At the MS-PBEl level, Ba<sub>2</sub>BiSb<sub>3</sub>Se<sub>8</sub> in Cm, monoclinic shows a m<sub>e</sub>* of 0.20 mₑ. According to SevenNet-0 (machine-learned potential), CaLu<sub>2</sub>O<sub>4</sub> in Fd-3m, cubic has a minimum optical phonon frequency ω<sub>min</sub> at the Γ point (imaginary modes negative) of 71.71 cm-1. According to HSE06+D3, CNH6F in R3m has a theoretical E<sub>gap</sub> of 8.00 eV. At the HSE06 level, layered perovskite Sr<sub>2</sub>Nb<sub>2</sub>O<sub>7</sub> in Cmc2<sub>1</sub>, orthorhombic (uniaxially strained by -3% along [100], zero transverse strain) shows a theoretical E<sub>gap</sub> of 4.34 eV. In experiments on unstrained Sr2Nb2O7 (layered perovskite, Cmc21), the band gap is 3.9 eV. At the PBEsol level, Ta<sub>4</sub>RuCo<sub>4</sub>Ni in P4/mmm, tetragonal shows a N(E) within ~0.2 eV of E<sub>F</sub> of 1.081 states/eV per atom, an electron spin polarization in an energy window around E<sub>F</sub> of 1.77 % and a highest spin magnetic moment among all atomic sites of 1.183 μB. At the HSE06 level, Ti<sub>2</sub>Ru<sub>7</sub> in Fmmm, orthorhombic (ε_[001] = +0.5%, uniaxial) shows a theoretical E<sub>gap</sub> of 0.00 eV. At the HSEsol level, Ag<sub>2</sub>HgSiSe<sub>2</sub>Te<sub>2</sub> in Pm, monoclinic shows a theoretical E<sub>gap</sub> of 0.48 eV. At the r2SCAN level, ScPt<sub>3</sub>Ge in P4mm, tetragonal shows a formation energy per atom of -0.89 eV atom⁻¹. At the r2SCAN level, Ru<sub>4</sub>PtGa<sub>5</sub> in P4/mmm, tetragonal shows a N(E) within ~0.2 eV of E<sub>F</sub> of 0.648 states/eV per atom. According to rVV10, C<sub>8</sub>H<sub>10</sub>N<sub>2</sub> in P2<sub>1</sub>/c, monoclinic has a theoretical E<sub>gap</sub> of 5.88 eV. According to HSE06, Ca<sub>2</sub>Nb<sub>2</sub>SnGe in Cmcm, orthorhombic (ε_[010] = -0.5%, uniaxial) has a N(E) within ~0.4 eV of E<sub>F</sub> of 0.523 states/eV per atom, a ΔE vs. the undeformed cell of 0.173 meV atom⁻¹ and a σ (uniaxial, tension positive) of -0.428 GPa. According to HSE06, MgLa3O in Pm-3m (+2% uniaxial strain along [001]) has a theoretical E<sub>gap</sub> of 0.00 eV. At the PET-OMat-S (machine-learned potential) level, Ta<sub>4</sub>VMn<sub>5</sub> in P4/mmm, tetragonal shows a minimum optical phonon frequency ω<sub>min</sub> at the Γ point (imaginary modes negative) of 50.02 cm-1. At the PBEsol level, Ti<sub>7</sub>Mo<sub>6</sub> in R-3m, rhombohedral ((0001) plane strained biaxially by +1.5%, remaining dimensions unchanged) shows a N(E) within ~0.4 eV of E<sub>F</sub> of 1.145 states/eV per atom, a ΔE vs. the undeformed cell of 8.826 meV atom⁻¹ and an average in-plane stress (σ<sub>xx</sub> + σ<sub>yy</sub>)/2 (tensile > 0) of 6.030 GPa. At the r2SCAN level, La<sub>2</sub>CoNiCu<sub>2</sub>Si<sub>4</sub> in P4mm, tetragonal shows a cell volume per atom of 16.5 A^3/atom. At the mBEEF level, 2H-TaS<sub>2</sub> (biaxially strained by -0.5% in the (0001) plane) shows a N(E) within ~0.2 eV of E<sub>F</sub> of 0.763 states/eV per atom. According to r2SCAN, Y<sub>6</sub>CP<sub>2</sub>S<sub>3</sub> in C2/m, monoclinic has a shortest S nearest-neighbour distance of 2.762 Å and a longest S–X distance (X = first-shell neighbor) of 2.980 Å. At the PBEsol level, CaGe2O5 in P-1 shows an onset of the high-absorption region (α ≥ 10/μm) of 4.359 eV, a 589 nm reflectivity of 11.89 %, a real refractive index (589 nm) of 2.052, an extinction coefficient k at 589 nm of 0.000, a real refractive index (193 nm) of 2.332 and an extinction coefficient k at 193 nm of 0.595. At the r2SCAN level, AlB2-type ZrB2 in P6/mmm (-1% uniaxial strain along [0001]) shows a cell volume per atom of 10.2 A^3/atom. In experiments on unstrained ZrB2 (P6/mmm), the volume is 10.18 Å³/atom (diffraction). According to HSE03, CrMoN2 in P4/mmm (remark: doubtful: the run may have ended in a false, metastable or unconverged electronic or spin state) has a highest spin magnetic moment among all atomic sites of 2.772 μB. According to MACE-MPA-0 (machine-learned potential), Co2Pd7 in P-31m has a bulk elastic modulus of 165 GPa. According to PBEsol, LaPd<sub>2</sub>Al<sub>2</sub> in P4/nmm, tetragonal ((001) plane strained biaxially by +1.5%, remaining dimensions unchanged) (remark: without LO-TO splitting) has a highest-frequency Γ mode without LO–TO splitting of 292 cm-1. According to PET-MAD-S 1.6 (machine-learned potential), Hf2CSe in P63/mmc has a formation energy per atom of -1.33 eV atom⁻¹. According to HSE06, ZnTe in P6<sub>4</sub>22, hexagonal (biaxially strained by -3.6% in the (11-20) plane) has a cell volume per atom of 25.0 A^3/atom. In the lab, unstrained ZnTe (F-43m) shows a volume of 28.22 Å³/atom (diffraction).